crystal  space group  case  theory  result  experiment
Cs₂SiH₆  Fm-3m, No. 225  -  r2SCAN  calculated lowest direct band-gap energy E_dir 3.203 eV  -
rutile HfO₂  -  at 2.5 GPa  PET-OMat-S (machine-learned potential)  mean atomic volume 12.5 Å^3/atom  HfO2 (P21/c) at ambient pressure: volume 11.53 Å³/atom (diffraction)
Mg₃SSe₂  Immm, No. 71  (001) biaxial strain, ε = -2%  DD-RSH-CAM  calculated lowest direct band-gap energy E_dir 3.023 eV  -
GaAlNP  Cc, No. 9  -  LDA  heat of formation -0.74 eV atom⁻¹  -
KY2NbO6  C2/m  on the lattice of KLa2NbO6  PBEsol  lowest Γ-point phonon frequency excluding acoustic modes (imaginary reported as negative) -44.92 cm^-1  -
V₂Ru₃In  P4/mmm, No. 123  -  AM05  mean atomic volume 14.1 Å^3/atom  -
MgPd3Au2  P-3m1  -  HSE06  lowest Γ-point phonon frequency excluding acoustic modes (imaginary reported as negative) 74.70 cm^-1  -
SrMgZrPt₂  I-4m2, No. 119  -  r2SCAN  DOS within ~0.2 eV of EF 0.727 states/eV per atom; direction-averaged ωp 3.251 eV; intraband plasma frequency ωp (E ∥ ab) 3.332 eV; intraband plasma energy for polarisation parallel to the c axis 3.081 eV; orientationally averaged ρλ figure of merit 17.85 10⁻¹⁶ Ω m²; product of resistivity and electron mean free path in the ab plane 16.78 10⁻¹⁶ Ω m²  -